DFT results

Eu₄CoIn (space group F4̄3m) / PBE+U / largest atomic spin magnetic moment: 6.850 μ_B
LuMn₄Cu₃O₁₂ (space group Im3̄) / PBE+U / largest atomic spin magnetic moment: 3.690 μ_B
Rb4MnCu3F12 (space group Amm2) / r²SCAN / largest atomic spin magnetic moment: 4.430 μ_B
Ni₄TiSiO₈ (space group F4̄3m) / DFT-LDA / largest atomic spin magnetic moment: 1.498 μ_B
CeAsO4 (space group I41/a), on the lattice of SmAsO4 / r²SCAN / largest atomic spin magnetic moment: 0.951 μ_B
Ba₂LaRuO₆ (space group C2/m), under 5 GPa / WC / largest atomic spin magnetic moment: 1.510 μ_B [lab value: Ba2LaRuO6 (C2/m) at ambient pressure: ordered moment = 1.96 μB (for Ru, give or take 0.1, by neutron diffraction)]
LaCr4Cu3O12 (space group Immm) / PBE+U / largest atomic spin magnetic moment: 2.830 μ_B [lab value: LaCr4Cu3O12 (Im-3): ordered moment = 1.6 μB (for Cr, 5 K, neutron powder diffraction)]
TiVO₄ (space group Cm), (010) biaxial strain, ε = +1.2% / GGA-PBE / largest atomic spin magnetic moment: 0.725 μ_B / strain energy per atom: 3.057 meV atom⁻¹ / mean in-plane stress σ_∥ (positive = tensile): 3.447 GPa
CuCrP₂O₇ (space group C2) / PBE+U / largest atomic spin magnetic moment: 3.130 μ_B
HfFe₄Si₂ (space group P4₂/mnm) / GGA-PBE / largest atomic spin magnetic moment: 0.940 μ_B
Mg₂IrNiO₆ (space group P2₁/c) / r²SCAN / largest atomic spin magnetic moment: 1.570 μ_B
MnTiO2Br2, sheet / RPBE / largest atomic spin magnetic moment: 4.228 μ_B
HfMn6Sn6 (space group P6/mmm) / optB88-vdW / largest atomic spin magnetic moment: 2.213 μ_B [lab value: ordered moment = 2.18 μB (for Mn, at 2 K, by neutron diffraction)]
Mn₂PCl (space group Cm) / HSE / largest atomic spin magnetic moment: 3.815 μ_B
Eu₃Ni₆Si₂ (space group Im3̄m) / PBE+U / largest atomic spin magnetic moment: 6.730 μ_B
Ni (space group Fm3̄m), AFM stacking of FM (001) layers / GGA-PBEsol / largest atomic spin magnetic moment: 0.001 μ_B / E − E(FM start): 60.50 meV per Ni atom [lab value: Ni (Fm-3m): ordered moment = 0.62 μB (for Ni, neutron scattering)]
BaMn₂As₂ (space group I4/mmm), (001) biaxial strain, ε = +1% / LAK / largest atomic spin magnetic moment: 3.846 μ_B [lab value: unstrained BaMn2As2 (tetragonal ThCr2Si2-type, I4/mmm): ordered moment = 3.88 μB (for Mn, 10 K, neutron powder diffraction)]
MgFeO2 (space group Pmmm), +1% biaxial strain in the (001) plane / GGA-PBE (remark: doubtful: the result may have an error that comes from the set-up or the analysis) / largest atomic spin magnetic moment: 3.265 μ_B
Li₇Cr₅O₁₂ (space group C2/m) / r²SCAN / largest atomic spin magnetic moment: 2.870 μ_B
Rb4HgNi3F12 (space group R-3m) / PBE+U / largest atomic spin magnetic moment: 1.830 μ_B
SrV₂F₁₀ (space group C2) / PBE+U / largest atomic spin magnetic moment: 0.980 μ_B
YFeTeO₆ (space group P3̄1c) / r²SCAN / largest atomic spin magnetic moment: 4.150 μ_B
pyrochlore Mn₂Sb₂O₇ / r²SCAN / largest atomic spin magnetic moment: 4.590 μ_B
PbNdZnTaO₆ (space group F4̄3m) / B3LYP / largest atomic spin magnetic moment: 2.930 μ_B